DFT results

- Co1 Mn1 Ni2 (F-43m), constrained to the PdCoNi2 lattice: DFT-PBE (remark: doubtful) density of states within about 0.2 eV of the Fermi level 1.347 states/eV per atom
- FePd2Pt (Pmmm), -1.6% uniaxial strain along [010]: DFT-PBEsol density of states within about 0.2 eV of the Fermi level 0.976 states/eV per atom, mean Fermi velocity 3.152 10⁵ m/s, spin polarisation near the Fermi level -30.11 %, largest spin moment on one atom 3.105 μB, energy relative to the unstrained cell 1.567 meV/atom, uniaxial stress, positive in tension -2.074 GPa
- ZrTiN2 (P-6m2): DFT (LDA) density of states within about 0.2 eV of the Fermi level 0.266 states/eV per atom
- Cu3 Ni1 (Pmm2): DFT-PBEsol density of states within about 0.2 eV of the Fermi level 0.542 states/eV per atom, Drude plasma energy (mean over directions) 5.816 eV, resistivity times mean free path, ρλ (mean over directions) 8.046 10⁻¹⁶ Ω m²
- C1 N3 Ti4 (R-3m), ε_biax = +3% in the (0001) plane: DFT-PBEsol density of states within about 0.2 eV of the Fermi level 0.385 states/eV per atom, energy relative to the unstrained cell 29.52 meV/atom, mean in-plane stress, positive in tension 16.11 GPa
- cubic Mg2Sn: vdW-DF-cx density of states within about 0.2 eV of the Fermi level 0.059 states/eV per atom
- N4 Nb1 Ta1 Zr2 (P-6m2), ε_biax = -0.75% in the (11-20) plane: LDA+SOC density of states within about 0.2 eV of the Fermi level 0.396 states/eV per atom
- Ni3 Pt1 Si4 (Pm): DFT-PBEsol density of states within about 0.2 eV of the Fermi level 0.266 states/eV per atom
- Ni2 Ru1 Sn1 (Fm-3m): DFT-PBEsol density of states within about 0.2 eV of the Fermi level 1.231 states/eV per atom, mean Fermi velocity 1.571 10⁵ m/s
- fcc Nb: PW91 density of states within about 0.2 eV of the Fermi level 1.478 states/eV per atom, mean Fermi velocity 5.214 10⁵ m/s
- S2 Se1 Sn2 Te1 (P3m1), ε_biax = -1% in the (0001) plane: DFT (LDA) density of states within about 0.2 eV of the Fermi level 0.243 states/eV per atom, energy relative to the unstrained cell 1.659 meV/atom, mean in-plane stress, positive in tension -1.095 GPa
- Co1 Ge3 Ni3 Si1 (Pm): vdW-DF-cx density of states within about 0.2 eV of the Fermi level 0.335 states/eV per atom
- Co1 Fe3 (Cmmm): DFT (LDA) (remark: doubtful) density of states within about 0.2 eV of the Fermi level 1.351 states/eV per atom
- Ag3 In3 Sn2 (Pmm2), at 4 GPa: DFT (r2SCAN) density of states within about 0.2 eV of the Fermi level 0.340 states/eV per atom
- Au2Ge (P63/mmc), on the lattice of Au2In: AM05 density of states within about 0.2 eV of the Fermi level 0.311 states/eV per atom
- NbHfSe2Te2 (P2/m): rev-vdW-DF2 density of states within about 0.2 eV of the Fermi level 0.582 states/eV per atom
- TaNbC (P3m1), +2% uniaxial strain along [1-100]: DFT-PBEsol density of states within about 0.2 eV of the Fermi level 0.323 states/eV per atom, mean Fermi velocity 3.173 10⁵ m/s, energy relative to the unstrained cell 5.857 meV/atom, uniaxial stress, positive in tension 6.887 GPa
- Nb1 O6 Ru1 Sr2 (P4/mmm), ε_biax = -3% in the (001) plane: DFT-PBE (remark: doubtful) density of states within about 0.2 eV of the Fermi level 0.323 states/eV per atom, spin polarisation near the Fermi level -10.57 %, largest spin moment on one atom 0.521 μB, energy relative to the unstrained cell 32.35 meV/atom
- Ag3 Li1 (Pm-3m): PBEsol+D3(BJ) (remark: doubtful) density of states within about 0.2 eV of the Fermi level 0.323 states/eV per atom, mean Fermi velocity 9.216 10⁵ m/s
- Ag1 Al2 Ni1 (R3m), ε_biax = -1.5% in the (0001) plane: DFT-PBE density of states within about 0.2 eV of the Fermi level 0.475 states/eV per atom, mean Fermi velocity 5.289 10⁵ m/s, mean in-plane stress, positive in tension -3.185 GPa
- ordered Sn0.5Ge0.5Te2 (P-3m1): r²SCAN+rVV10 (remark: doubtful) density of states within about 0.2 eV of the Fermi level 0.671 states/eV per atom
- Si4 Ti2 V1 Zr1 (Pmmm), constrained to the Ti2TaVSi4 lattice: revTPSS density of states within about 0.2 eV of the Fermi level 0.511 states/eV per atom
- alpha-Sn (Fd-3m): DFT-PBE density of states within about 0.2 eV of the Fermi level 0.086 states/eV per atom, shear modulus (Hill average) 20.27 GPa, Young's modulus (Hill average) 51.15 GPa, elastic constant C11 54.86 GPa, elastic constant C12 26.20 GPa, elastic constant C44 25.57 GPa [measured: C11 69 GPa (inelastic neutron scattering), C12 29.3 GPa (semiconducting form), C44 36.2 GPa (gray tin, 300 K); Sn (I41/amd): Young's modulus 44.3 GPa (tensile); Sn (β, I41/amd): shear modulus 18.4 GPa (293 K)]
- GaSb3STe5 (R3m): DFT (LDA) density of states within about 0.2 eV of the Fermi level 0.159 states/eV per atom
- N1 Nb1 (P6_3mc): DFT-PBE density of states within about 0.2 eV of the Fermi level 0.294 states/eV per atom, mean Fermi velocity 3.240 10⁵ m/s, energy relative to the WC type structure 386.6 meV/atom
- Ge1 Ta1 (F-43m), at 4 GPa: DFT (LDA) density of states within about 0.2 eV of the Fermi level 0.813 states/eV per atom, mean Fermi velocity 3.888 10⁵ m/s
- Nb1 W2 (I4/mmm), ε_biax = +1.6% in the (001) plane: DFT-PBE density of states within about 0.2 eV of the Fermi level 0.426 states/eV per atom, energy relative to the unstrained cell 11.19 meV/atom, mean in-plane stress, positive in tension 7.018 GPa
- B1 N2 Ni1 (P-6m2): DFT-PBE density of states within about 0.2 eV of the Fermi level 0.433 states/eV per atom
- Mo1 Te2, 2D form, uniaxially strained by +1.5% along a shortest lattice vector: DFT-PBE (remark: doubtful) density of states within about 0.2 eV of the Fermi level 0.160 states/eV per atom
- Fe6 Ni1 Pd1 (P4/mmm), -4.5% equibiaxial strain in (001), other strain components zero: DFT (r2SCAN) density of states within about 0.2 eV of the Fermi level 0.666 states/eV per atom, spin polarisation near the Fermi level -63.39 %, largest spin moment on one atom 2.811 μB
- Zr2TaC (P63/mmc): DFT-PBE density of states within about 0.2 eV of the Fermi level 0.911 states/eV per atom
- Au1 O2 (I4_1/amd): DFT (r2SCAN) density of states within about 0.2 eV of the Fermi level 0.329 states/eV per atom